HSE06+D3 predicts that Ba$_2$GdInSe$_5$ [No. 36] has a unit-cell parameter a of 4.235 Å, a b-axis lattice constant of 18.475 Å and a unit-cell parameter c of 13.126 Å. In experiments on it, a = 4.269, b = 18.79, c = 13.269 Å (153 K, diffraction, on the paper's own axes).
vdW-DF-cx predicts that zircon-type lutetium orthovanadate has a cell volume per atom of 12.8 Å3/atom. When it is measured, the volume is 12.80 Å³/atom (298 K, diffraction).
revPBE+D3 gives NdAlGe [No. 109] a unit-cell parameter a of 4.193 Å and a unit-cell parameter c of 14.628 Å. Measurements on it find a = 4.236, c = 14.657 Å (LaPtSi-type tetragonal, 300 K, powder XRD).
LDA gives NaCl-type strontium selenide a bulk modulus B$_0$ of 50 GPa. Measurements on SrSe (Fm-3m) find a bulk modulus of 46.7 GPa (298 K, isothermal).
r2SCAN-L predicts that B2 cobalt aluminide [No. 221] has an E$_{form}$ of -0.58 eV per atom. Experiment gives it a formation enthalpy of -0.572 eV/atom (CsCl type).
HSEsol predicts that RbSn2Br5 [I4/mcm] has a cell volume per atom of 31.9 Å3/atom.
PBEsol predicts that iron trigallide (FeGa$_3$) [No. 136] has an E$_{form}$ of -0.27 eV per atom. When FeGa3 (P42/mnm) is measured, the formation enthalpy is -99.2 kJ/mol (powder, 298 K, direct synthesis calorimetry).
r2SCAN+D3 gives zircon-type YAsO4 [I41/amd] an E$_{form}$ of -2.66 eV per atom.
r2SCAN0 gives ruthenium(IV) oxide (RuO$_2$) [No. 136] a calculated energy band gap of 2.06 eV. Experiment gives it a band gap of 0 eV (a metal, no gap).
rVV10 gives indium(III) bromide (InBr$_3$) [No. 12] a cell volume per atom of 31.7 Å3/atom. As measured, InBr3 (C2/m) has a volume of 30.33 Å³/atom (diffraction).
r2SCANh predicts that RbBiGeS$_4$ [No. 14] has a unit-cell parameter a of 6.655 Å, a b-axis lattice constant of 6.933 Å, a unit-cell parameter c of 18.073 Å and a unit-cell angle β of 108.24 deg.
B3LYP predicts that CaSnSiO$_5$ [No. 15] has a high-frequency dielectric constant of 3.10.